DFT results

Al1 As1 In1 Sb1 [Pmm2, No. 25], +2.4% (001) biaxial strain
functional: PET-MAD-S 1.6 (machine-learned potential)
remark: without LO-TO splitting
highest phonon wavenumber at q = 0 (without LO–TO splitting): 315 cm⁻¹

ordered PtGe$_{0.125}$Si$_{0.875}$ [Cm, No. 8]
functional: MACE-MPA-0 (machine-learned potential)
remark: without LO-TO splitting
highest phonon wavenumber at q = 0 (without LO–TO splitting): 371 cm⁻¹

Cd4 La1 [I4/mmm, No. 139]
functional: PET-OMAD-S (machine-learned potential)
remark: without LO-TO splitting
highest phonon wavenumber at q = 0 (without LO–TO splitting): 170 cm⁻¹

ordered HfSe$_{1.5}$S$_{1.5}$, atomically thin sheet
functional: MACE-MPA-0 (machine-learned potential)
remark: doubtful; without LO-TO splitting
highest phonon wavenumber at q = 0 (without LO–TO splitting): 482 cm⁻¹

Al3 Cu1 Pt1 [P3m1, No. 156], +2% (0001) biaxial strain
functional: DFT-r2SCAN
remark: without LO-TO splitting
highest phonon wavenumber at q = 0 (without LO–TO splitting): 379 cm⁻¹

As2 Fe1 Ga1 O6 [R3, No. 146]
functional: MACE-MPA-0 (machine-learned potential)
remark: without LO-TO splitting
highest phonon wavenumber at q = 0 (without LO–TO splitting): 713 cm⁻¹

ilmenite-type ZnSiO3 [R-3]
functional: PET-MAD-S 1.6 (machine-learned potential)
remark: without LO-TO splitting
highest phonon wavenumber at q = 0 (without LO–TO splitting): 791 cm⁻¹

diamond (C), +1.2% (001) biaxial strain
functional: vdW-DF-cx
remark: without LO-TO splitting
highest phonon wavenumber at q = 0 (without LO–TO splitting): 1278 cm⁻¹
lab value: unstrained C (diamond, Fd-3m): highest zone-centre phonon 1332 cm⁻¹ (single crystal, Raman)

ordered Cd$_{0.5}$Zn$_{0.5}$Te [P3m1, No. 156]
functional: PET-OMAD-S (machine-learned potential)
remark: without LO-TO splitting
highest phonon wavenumber at q = 0 (without LO–TO splitting): 176 cm⁻¹

Al4TeSe2S, sheet, +1% uniaxial strain in its plane, at right angles to a shortest lattice vector
functional: PET-OMAD-S+D3(BJ) (machine-learned potential)
remark: without LO-TO splitting
highest phonon wavenumber at q = 0 (without LO–TO splitting): 453 cm⁻¹

Al1 Ga2 N3 [P3m1, No. 156], +1.6% [0001] uniaxial strain
functional: DFT-PBEsol
remark: without LO-TO splitting
highest phonon wavenumber at q = 0 (without LO–TO splitting): 727 cm⁻¹

cubic TaN
functional: DFT-PBE
remark: without LO-TO splitting
highest phonon wavenumber at q = 0 (without LO–TO splitting): 381 cm⁻¹

wurtzite AlN [P63mc], +1.2% shear strain between [0001] and [1-100]
functional: r2SCAN+D3(BJ)-ATM
remark: without LO-TO splitting
highest phonon wavenumber at q = 0 (without LO–TO splitting): 745 cm⁻¹
lab value: AlN (F-43m): highest zone-centre phonon 646 cm⁻¹ (film, infrared spectroscopic ellipsometry)

Ca1 Cd4 P4 Sr1 [C2/m, No. 12]
functional: PET-OMAD-S (machine-learned potential)
remark: without LO-TO splitting
highest phonon wavenumber at q = 0 (without LO–TO splitting): 289 cm⁻¹

L12 Pt3Ag [Pm-3m], +0.5% biaxial strain in the (110) plane
functional: PET-OMat-S (machine-learned potential)
remark: without LO-TO splitting
highest phonon wavenumber at q = 0 (without LO–TO splitting): 187 cm⁻¹

W2MoSi6 [C222], +2.4% biaxial strain in the (100) plane, other dimensions held
functional: MACE-MPA-0 (machine-learned potential)
remark: without LO-TO splitting
highest phonon wavenumber at q = 0 (without LO–TO splitting): 367 cm⁻¹

Ba2 Ga1 O6 Ta1 [P4/mmm, No. 123], +1.2% (100) biaxial strain
functional: DFT-PBEsol
remark: without LO-TO splitting
highest phonon wavenumber at q = 0 (without LO–TO splitting): 684 cm⁻¹

C2 Pb1 Si1 [P3m1, No. 156]
functional: DFT-r2SCAN
remark: without LO-TO splitting
highest phonon wavenumber at q = 0 (without LO–TO splitting): 805 cm⁻¹

fully lithiated graphite (LiC$_{6}$)
functional: GFN1-xTB (tight binding)
remark: without LO-TO splitting
highest phonon wavenumber at q = 0 (without LO–TO splitting): 1396 cm⁻¹
lab value: highest zone-centre phonon 1595 cm⁻¹ (Raman)

Na2 O2 Pt1 [Immm, No. 71], -1.2% (001) biaxial strain
functional: DFT (LDA)
remark: without LO-TO splitting
highest phonon wavenumber at q = 0 (without LO–TO splitting): 572 cm⁻¹

Ir1 Ni3 Si8 [Cmmm, No. 65]
functional: GFN1-xTB (tight binding)
remark: without LO-TO splitting
highest phonon wavenumber at q = 0 (without LO–TO splitting): 290 cm⁻¹

Hf1 Mo1 N2 [P$\bar{6}$m2, No. 187], (0001) in-plane biaxial strain of -4.5%, no out-of-plane cell relaxation
functional: DFT-PBE
remark: without LO-TO splitting
highest phonon wavenumber at q = 0 (without LO–TO splitting): 736 cm⁻¹

Ca1 Cl4 Mg1 [P2/m, No. 10]
functional: PBE+D3(BJ)
remark: without LO-TO splitting
highest phonon wavenumber at q = 0 (without LO–TO splitting): 322 cm⁻¹

Ti2SiCN2 [P3m1]
functional: PET-OMat-S (machine-learned potential)
remark: without LO-TO splitting
highest phonon wavenumber at q = 0 (without LO–TO splitting): 748 cm⁻¹